Calculated properties

monoclinic Ni₇O₈ (#12)
functional: r2SCAN+U
volumetric mass density: 6.29 g/cm^3

triclinic Cd₄CoMo₁₂O₄₈Zn₇ (#1)
functional: r2SCAN+U
compression modulus: 77 GPa

hexagonal NiP₂Th₂ (#194), (112̄8) face, spin-restricted
functional: DFT (r2SCAN)
surface energy σ: 1.6 J/m^2

orthorhombic MoO₆Tl₂ (#61)
functional: DFT (r2SCAN)
ΔH_f: -1.4 eV/atom

monoclinic As₄MgSb₂Zn₂ (#12)
functional: r2SCAN+rVV10
net magnetization: 0.0 Bohr magnetons per atom

Y2CoSe2F4 (P-3m1)
functional: r2SCAN+rVV10
ΔH_f: -3.1 eV/atom

monoclinic ArSe₂ (#15)
functional: r2SCAN+rVV10
volume: 34 Å³/atom

half-Heusler AsHfIr
functional: the RPA on formation and cohesion (on r2SCAN's orbitals)
remark: from grey As
RPA formation energy: -0.91 eV/atom

Ga2TaTe5 (P-1)
functional: r2SCAN+rVV10
volume: 31 Å³/atom

tetragonal AsClCu₅Li₂ (#129)
functional: DFT (r2SCAN)
net magnetization: 0.0 Bohr magnetons per atom

monoclinic MgSe₆Y₂Zr (#13), spin-restricted
functional: r2SCAN+rVV10
volume: 27 Å³/atom

orthorhombic NbNiSi (#62), (112) face, spin-restricted
functional: DFT (r2SCAN)
surface energy σ: 2.5 J/m^2

orthorhombic CIn (#28)
functional: r2SCAN+rVV10
net magnetization: 0.0 Bohr magnetons per atom

orthorhombic NbSi₂Zr (#38)
functional: DFT (r2SCAN)
ΔH_f: -0.8 eV/atom

tetragonal Mn₂O₃Se₂Y₂ (#139)
functional: hybrid DFT (HSE06)
calculated direct gap E_g^dir: 2.79 eV

MgSc₂Se₄ spinel
functional: r2SCAN+rVV10
calculated direct gap E_g^dir: 1.50 eV
lab value: optical gap 2.3 eV (a weak edge, below a stronger one near 2.8 eV, at 295 K, from a Tauc plot of absorption, on a powder)

monoclinic BiLaPdS₅ (#7)
functional: r2SCAN+rVV10
volumetric mass density: 5.82 g/cm^3
energy relative to competing phases: 52 meV atom⁻¹
cohesive energy: 4.36 eV/atom

tetragonal CLuMn (#131), double counting: fixed, bands: r2scan, kelvin: 600
functional: r2SCAN+DMFT at 600 K with a fixed double counting, paramagnetic
energy gap from paramagnetic DMFT: 0.0 eV
maximum persistent local magnetic moment along one axis in the paramagnetic state (DMFT): 1.46 μB
maximum instantaneous local moment along a single axis (DMFT): 2.35 μB

monoclinic C₂CuFeO₆ (#5)
functional: r2SCAN+U+rVV10
calculated direct gap E_g^dir: 1.57 eV

Mn3InAl5 (P4/nmm)
functional: DFT (r2SCAN)
ΔH_f: -0.2 eV/atom

V7Mn5C4 (P4/mmm)
functional: DFT (r2SCAN)
volume: 11 Å³/atom

tetragonal CsMgMnSb₂ (#131)
functional: DFT (r2SCAN)
net magnetization: 0.8 Bohr magnetons per atom

monoclinic CuSiZr₂ (#11)
functional: DFT (r2SCAN)
ΔH_f: -0.6 eV/atom

Y3CuAs2O2 (C2/m)
functional: r2SCAN+rVV10
volumetric mass density: 5.78 g/cm^3
energy relative to competing phases: 132 meV atom⁻¹
cohesive energy: 5.89 eV/atom